| formula | space group | system | observed | theory | remark | result |
|---|---|---|---|---|---|---|
| B1 NbC | - | - | - | DFT (PBEsol) | - | density of states within about 0.2 eV of the Fermi energy 0.360 states/eV per atom; mean carrier speed at the Fermi energy 8.200 10⁵ m/s |
| Pb3C2Ge | P3m1 | uniaxial [0001] strain of +3% | - | r2SCAN+rVV10 | - | density of states within about 0.2 eV of the Fermi energy 0.253 states/eV per atom |
| FeAl3Co4 | P4/mmm | +1% (100) biaxial strain | - | PW91 | - | density of states within about 0.2 eV of the Fermi energy 0.375 states/eV per atom; spin polarisation of the electronic states near the Fermi level 50.09 %; largest atomic spin magnetic moment 2.822 μ_B |
| SnAu4Sb | R3 | under an applied pressure of 8 GPa | - | DFT (PBE) | - | density of states within about 0.2 eV of the Fermi energy 0.351 states/eV per atom |
| hexagonal Ni2Si | - | under an applied pressure of 10 GPa | - | DFT (PBEsol) | - | density of states within about 0.2 eV of the Fermi energy 0.530 states/eV per atom |
| GeSi2C2Sn | P3m1 | - | - | MS2 | - | density of states within about 0.2 eV of the Fermi energy 0.107 states/eV per atom |
| PbZn2PBi | P4mm | - | - | DFT (PBEsol) | doubtful | density of states within about 0.2 eV of the Fermi energy 0.422 states/eV per atom |
| Mg2Al5 | I4/mmm | -2.4% uniaxial strain along [110] | - | WC | - | density of states within about 0.2 eV of the Fermi energy 0.391 states/eV per atom |
| CoNiCu | I4mm | - | - | DFT (PBEsol) | - | density of states within about 0.2 eV of the Fermi energy 0.884 states/eV per atom; mean carrier speed at the Fermi energy 3.177 10⁵ m/s; spin polarisation of the electronic states near the Fermi level -64.63 %; shear modulus (VRH average) 92.88 GPa; Young's modulus E in the Hill approximation 242.0 GPa; elastic constant C11 365.2 GPa |
| Mn2BaAs2 | I4/mmm | +2% (110) biaxial strain | unstrained Mn2BaAs2 (ThCr2Si2 type, I4/mmm): ordered moment 3.9 μB (for Mn) | DFT (PBEsol) | - | density of states within about 0.2 eV of the Fermi energy 0.186 states/eV per atom; largest atomic spin magnetic moment 3.150 μ_B; strain energy 5.435 meV per atom; mean biaxial stress (tension positive) 2.026 GPa |
| W3ZrSi4 | Pmm2 | - | - | DFT (r2SCAN) | - | density of states within about 0.2 eV of the Fermi energy 0.383 states/eV per atom |
| Li2BC2 | I4/mmm | with the lattice vectors of Sc2BC2 | - | DFT (PBEsol) | - | density of states within about 0.2 eV of the Fermi energy 0.516 states/eV per atom |
| NiSi | Pmmn | - | NiSi (Pnma): Young's modulus 132 GPa (average in polycrystalline thin film) | DFT (PBEsol) | - | density of states within about 0.2 eV of the Fermi energy 0.277 states/eV per atom; mean carrier speed at the Fermi energy 5.862 10⁵ m/s; shear modulus (VRH average) 77.91 GPa; Young's modulus E in the Hill approximation 205.4 GPa; Poisson's ratio (Hill) 0.318; polycrystalline longitudinal sound velocity 6.773 km s⁻¹ |
| γ′-AlPt3 | - | - | - | PBEsol+SOC | - | density of states within about 0.2 eV of the Fermi energy 0.639 states/eV per atom; mean carrier speed at the Fermi energy 3.561 10⁵ m/s |
| CrMoW2N4 | P-3m1 | uniaxial [0001] strain of -1% | - | DFT (PBEsol) | doubtful: the average over energy may be far from the value at the Fermi level itself, and can even change the other way | density of states within about 0.2 eV of the Fermi energy 0.459 states/eV per atom |
| Ru3ThSi2 | P6/mmm | (11-20) plane strained biaxially by +3%, remaining dimensions unchanged | - | AM05 | - | density of states within about 0.2 eV of the Fermi energy 0.736 states/eV per atom |
| Si3C | P-4m2 | - | - | DFT (r2SCAN) | - | density of states within about 0.2 eV of the Fermi energy 0.085 states/eV per atom |
| NiCoFe4 | Pm | +4.5% shear, axes [100] and [010] | - | DFT (PBE) | - | density of states within about 0.2 eV of the Fermi energy 0.893 states/eV per atom; spin polarisation of the electronic states near the Fermi level -40.37 %; largest atomic spin magnetic moment 2.545 μ_B |
| Cd2AgAu | Fm-3m | - | - | SCAN | - | density of states within about 0.2 eV of the Fermi energy 0.239 states/eV per atom; mean carrier speed at the Fermi energy 14.89 10⁵ m/s |
| Al | Fm-3m | - | shear modulus 24.5 GPa, Young's modulus 72 GPa (fcc, 298 K), C11 107 GPa (fcc, single crystal), C12 61.3 GPa (cubic, single crystal, 298 K) | AM05 | - | density of states within about 0.2 eV of the Fermi energy 0.389 states/eV per atom; mean carrier speed at the Fermi energy 14.75 10⁵ m/s; shear modulus (VRH average) 38.29 GPa; Young's modulus E in the Hill approximation 100.2 GPa; elastic constant C11 128.6 GPa; elastic constant C12 66.34 GPa |
| GaCdMg | I-4m2 | - | - | PBE+D3(BJ) | - | density of states within about 0.2 eV of the Fermi energy 0.424 states/eV per atom; mean carrier speed at the Fermi energy 11.22 10⁵ m/s |
| MgLa6In | P4/mmm | on the lattice of MgLa6Al | - | DFT (r2SCAN) | - | density of states within about 0.2 eV of the Fermi energy 1.249 states/eV per atom |
| Ga3TiO6 | R3 | - | - | DFT (r2SCAN) | - | density of states within about 0.2 eV of the Fermi energy 0.384 states/eV per atom; spin polarisation of the electronic states near the Fermi level 97.07 %; largest atomic spin magnetic moment 0.852 μ_B |
| PdPtFe2 | Pmmm | - | - | DFT (r2SCAN) | - | density of states within about 0.2 eV of the Fermi energy 0.592 states/eV per atom; mean carrier speed at the Fermi energy 4.956 10⁵ m/s; spin polarisation of the electronic states near the Fermi level -53.69 %; largest atomic spin magnetic moment 3.183 μ_B |